Q: What does a learned potential, on a structure that the potential relaxed and DFT didn't give for Ti3CrFe6Si2 (titanium chromium iron silicide) (No. 156)?
A: The MLIP-relaxed volume (no DFT relaxation) is 12.58 Å^3/atom, the MLIP formation energy (MLIP-relaxed structure, no DFT relaxation) is -0.342 eV per atom and the MLIP energy above competing phases (MLIP-relaxed structure, no DFT relaxation) is 96 meV per atom.

Task: estimate the a learned potential, on a structure that the potential relaxed and DFT didn't result for BaZnSbTe4 (No. 12).
Answer: MLIP-relaxed volume (no DFT relaxation) 35.74 Å^3/atom, MLIP formation energy (MLIP-relaxed structure, no DFT relaxation) -0.758 eV per atom and MLIP energy above competing phases (MLIP-relaxed structure, no DFT relaxation) 66 meV per atom

Task: estimate the a learned potential, on a structure that the potential relaxed and DFT didn't result for LiBC (Cmcm).
Answer: MLIP-relaxed volume (no DFT relaxation) 7.65 Å^3/atom, MLIP formation energy (MLIP-relaxed structure, no DFT relaxation) -0.363 eV per atom and MLIP energy above competing phases (MLIP-relaxed structure, no DFT relaxation) 106 meV per atom

Q: What does a learned potential, on a structure that the potential relaxed and DFT didn't give for V2NiH6 (vanadium nickel hydride) (No. 139)?
A: The MLIP-relaxed volume (no DFT relaxation) is 6.03 Å^3/atom, the MLIP formation energy (MLIP-relaxed structure, no DFT relaxation) is -0.068 eV per atom and the MLIP energy above competing phases (MLIP-relaxed structure, no DFT relaxation) is 91 meV per atom.

Task: estimate the a learned potential, on a structure that the potential relaxed and DFT didn't result for SiB5C (Cm).
Answer: MLIP-relaxed volume (no DFT relaxation) 8.48 Å^3/atom, MLIP formation energy (MLIP-relaxed structure, no DFT relaxation) 0.029 eV per atom and MLIP energy above competing phases (MLIP-relaxed structure, no DFT relaxation) 142 meV per atom

Q: What does a learned potential, on a structure that the potential relaxed and DFT didn't give for Nb6Si (niobium silicide) (No. 125)?
A: The MLIP-relaxed volume (no DFT relaxation) is 17.74 Å^3/atom, the MLIP formation energy (MLIP-relaxed structure, no DFT relaxation) is 0.028 eV per atom and the MLIP energy above competing phases (MLIP-relaxed structure, no DFT relaxation) is 301 meV per atom.

Q: What does a learned potential, on a structure that the potential relaxed and DFT didn't give for W4NiH5 (R-3m)?
A: The MLIP-relaxed volume (no DFT relaxation) is 8.30 Å^3/atom, the MLIP formation energy (MLIP-relaxed structure, no DFT relaxation) is 0.181 eV per atom and the MLIP energy above competing phases (MLIP-relaxed structure, no DFT relaxation) is 197 meV per atom.

Q: What does a learned potential, on a structure that the potential relaxed and DFT didn't give for CuRh4Te3 (copper rhodium telluride) (No. 55)?
A: The MLIP-relaxed volume (no DFT relaxation) is 16.98 Å^3/atom, the MLIP formation energy (MLIP-relaxed structure, no DFT relaxation) is -0.098 eV per atom and the MLIP energy above competing phases (MLIP-relaxed structure, no DFT relaxation) is 203 meV per atom.

Q: What does a learned potential, on a structure that the potential relaxed and DFT didn't give for Co2IrB (cobalt iridium boride) (No. 62)?
A: The MLIP-relaxed volume (no DFT relaxation) is 10.25 Å^3/atom, the MLIP formation energy (MLIP-relaxed structure, no DFT relaxation) is -0.149 eV per atom and the MLIP energy above competing phases (MLIP-relaxed structure, no DFT relaxation) is 35 meV per atom.

Q: What does a learned potential, on a structure that the potential relaxed and DFT didn't give for Mn3WO6 (P21/c)?
A: The MLIP-relaxed volume (no DFT relaxation) is 10.98 Å^3/atom, the MLIP formation energy (MLIP-relaxed structure, no DFT relaxation) is -2.169 eV per atom and the MLIP energy above competing phases (MLIP-relaxed structure, no DFT relaxation) is 25 meV per atom.
In experiments on Mn3WO6 (R-3), the volume is 11.96 Å³/atom (diffraction).

Task: estimate the a learned potential, on a structure that the potential relaxed and DFT didn't result for Sc3B4C (No. 25).
Answer: MLIP-relaxed volume (no DFT relaxation) 10.86 Å^3/atom, MLIP formation energy (MLIP-relaxed structure, no DFT relaxation) -0.738 eV per atom and MLIP energy above competing phases (MLIP-relaxed structure, no DFT relaxation) 83 meV per atom

Q: What does a learned potential, on a structure that the potential relaxed and DFT didn't give for Mn3PdP4 (manganese palladium phosphide) (No. 11)?
A: The MLIP-relaxed volume (no DFT relaxation) is 12.63 Å^3/atom, the MLIP formation energy (MLIP-relaxed structure, no DFT relaxation) is -0.510 eV per atom and the MLIP energy above competing phases (MLIP-relaxed structure, no DFT relaxation) is 47 meV per atom.

Q: What does a learned potential, on a structure that the potential relaxed and DFT didn't give for bismuth diselenide (BiSe2) (No. 12)?
A: The MLIP-relaxed volume (no DFT relaxation) is 28.06 Å^3/atom, the MLIP formation energy (MLIP-relaxed structure, no DFT relaxation) is -0.216 eV per atom and the MLIP energy above competing phases (MLIP-relaxed structure, no DFT relaxation) is 49 meV per atom.

Q: What does a learned potential, on a structure that the potential relaxed and DFT didn't give for TlSnS (thallium tin sulfide) (No. 164)?
A: The MLIP-relaxed volume (no DFT relaxation) is 32.64 Å^3/atom, the MLIP formation energy (MLIP-relaxed structure, no DFT relaxation) is -0.231 eV per atom and the MLIP energy above competing phases (MLIP-relaxed structure, no DFT relaxation) is 133 meV per atom.